- C₆H₅I₂N (P2₁2₁2₁), -1% biaxial strain in the (010) plane: HSE06+D3(BJ) calculated Eg 3.79 eV
- Li₂YbLuF₈ (I4̄): HSE (remark: 4f levels left out) calculated Eg 10.20 eV
- B₃N₂As (R32), -1.5% biaxial strain in the (0001) plane: HSE calculated Eg 1.76 eV
- V₂Ru₃Ir₃ (R3̄m), +1.8% shear strain between [0001] and [11-20]: GGA-PBEsol calculated Eg 0.00 eV
- LaInCaTe₃ (Cmcm): CAM-B3LYP calculated Eg 4.22 eV
- Co₂HfZr₂S₈ (C2/m), on the lattice of Mn2HfZr2S8: r²SCAN (remark: doubtful: the cell isn't fully relaxed) calculated Eg 0.47 eV
- C14H14N4O4 (P-1): rVV10 calculated Eg 1.63 eV
- InGa3Te2Se2 (Cm), -1% uniaxial strain along [010]: HSE06+D3 calculated Eg 1.08 eV
- C₈H₆BrN₃O₂ (P1̄): rVV10 calculated Eg 2.68 eV
- SnPb7Se4Te4 (Pm), -2.4% biaxial strain in the (010) plane: LDA (remark: doubtful: the gap is so narrow that the bands may be crossed or inverted) calculated Eg 0.03 eV
- HfCuIn (P6̄2m), +1% biaxial strain in the (0001) plane: WC calculated Eg 0.00 eV
- Pd9Ni2Au (P4/mmm): PBEsol+DMFT calculated Eg 0.00 eV
- Sn2Zn3Te2O3 (P1): LDA calculated Eg 0.62 eV
- Mg₆S₄SeTe (Cm): LDA calculated Eg 1.73 eV
- SnSi₈C (R3m), -2.4% uniaxial strain along [11-20]: r²SCAN calculated Eg 0.00 eV
- LaNiAl (C2/m): PBEsol+DMFT calculated Eg 0.00 eV [experiment: LaNiAl (phase not stated): band gap 0 eV (a metal, no gap)]
- TaNbCo₄ (P6₃mc): HSE calculated Eg 0.00 eV
- Ti₄NiAg (P4/mmm), -2% biaxial strain in the (110) plane: HSEsol calculated Eg 0.00 eV
- WC-type molybdenum monocarbide, +1.5% biaxial strain in the (0001) plane, other dimensions held: LDA calculated Eg 0.00 eV [experiment: unstrained MoC (phase not stated): band gap 0 eV (a metal, no gap)]
- PdGeS₄ (P2/m): LDA (remark: doubtful: it relaxed to a cell whose proportions differ from the given one's by over 8%) calculated Eg 0.00 eV
- lanthanum trifluoride (P6₃/mmc): GW (G0W0@PBEsol) calculated Eg 10.69 eV [experiment: LaF3 (P-3c1): band gap 9.7 eV]
- SrZnGe2O6 (R-3): DSH calculated Eg 6.82 eV
- Cu₃TaS₃Te (R3m), -2% uniaxial strain along [1-100]: B3LYP calculated Eg 2.86 eV
- chalcopyrite copper aluminum sulfide: GLLB-SC calculated Eg 3.85 eV [experiment: band gap 3.5 eV (chalcopyrite, 298 K)]
- InGaCdO₄ (R3m): r2SCANh calculated Eg 2.00 eV
- CoMn (P4/mmm), on the lattice of IrMn: r²SCAN calculated Eg 0.00 eV
- Kr (P63/mmc): r2SCAN+D3(BJ) calculated Eg 8.05 eV [experiment: Kr (Fm-3m): band gap 11.6 eV (exciton series limit in absorption and reflection)]
- alpha-CO (P213): HSE calculated Eg 7.89 eV
- TlVF₆ (R3̄), on the lattice of TlCrF6: HISS calculated Eg 3.39 eV
- Ag₃NbSeTe₃ (R3m): MGGAC calculated Eg 1.21 eV
- C₆H₆In₂Cl₂Se₄ (P1̄), at 1 GPa: CAM-B3LYP+SOC calculated Eg 6.80 eV
- V₂SiGe (Pmc2₁), on the lattice of Ti2SiGe: GGA-PBEsol calculated Eg 0.00 eV